compound  symmetry  functional  result  observed
TlBa2AcO5  Cmc21  r2SCAN  field gradient Vzz (Tl) -20.1 ×10²¹ V/m²; field gradient's asymmetry (Tl) 0.49; field gradient Vzz (Ac) 27.6 ×10²¹ V/m²; field gradient's asymmetry (Ac) 0.77  -
Ni3ZnGa3  Ia-3d  r2SCAN  mean Bader charge (Ni) -0.38 e; mean Bader charge (Zn) 0.29 e; mean Bader charge (Ga) 0.28 e  -
CrSi4O10  P-1  r2SCAN+U shifted to the HSE06 gap  refractive index at 589 nm (at 38° from a) 1.56; refractive index at 589 nm (at 14° from b) 1.58; refractive index at 589 nm (at 35° from c) 1.61  -
orthorhombic MnFeP  -  r2SCAN  site moments (Mn) 3.33 μB; site moments (Fe) 0.77 μB; site moments (P) -0.07 μB  ordered moment 2.6 μB (for Mn), ordered moment 0.5 μB (for Fe)
rhombohedral InV4Se8  No. 166  r2SCAN  volume 22.9 Å³/atom  -
triclinic NbSe2Br2  No. 2  r2SCAN+rVV10  mean Bader charge (Nb) 1.64 e; mean Bader charge (Se) -0.26 e; mean Bader charge (Br) -0.56 e  -
LaSc3Pt2  Pmc21  r2SCAN  states at the Fermi level per eV per atom of its element (La 5d) 0.76; states at the Fermi level per eV per atom of its element (La 4f) 0.069; states at the Fermi level per eV per atom of its element (Sc 3d) 0.57; states at the Fermi level per eV per atom of its element (Pt 5d) 0.077  -
monoclinic Cs3CuMn2Cl9  No. 12  r2SCAN+U+rVV10  mean Bader basin volume (Cs) 33.5 Å³; mean Bader basin volume (Cu) 11.1 Å³; mean Bader basin volume (Mn) 11.2 Å³; mean Bader basin volume (Cl) 27.7 Å³  -
cubic Y3AgC  No. 221  r2SCAN  energy of formation -0.30 eV/atom  -
monoclinic LaMn10Si2  No. 5  r2SCAN  largest spin moment within a sphere 3.51 μB; mean spin splitting in the top 1 eV of filled states 0.085 eV; mean spin splitting in the bottom 1 eV of empty states 0.067 eV; largest spin polarisation of a current 14 %; best other order less best altermagnet 6.3 meV per magnetic atom  -
triclinic C12H11N3O3  No. 2  r2SCAN+rVV10  mean Bader charge (C) 0.41 e; mean Bader charge (H) 0.12 e; mean Bader charge (O) -1.19 e; mean Bader charge (N) -0.89 e  -
CoSn2  I4/mcm  r2SCAN  interband ε2 (0.5 eV) 39; interband ε2 (0.75 eV) 40; interband ε2 (1 eV) 47; interband ε2 (1.25 eV) 37; interband ε2 (1.5 eV) 30; interband ε2 (2 eV) 22  -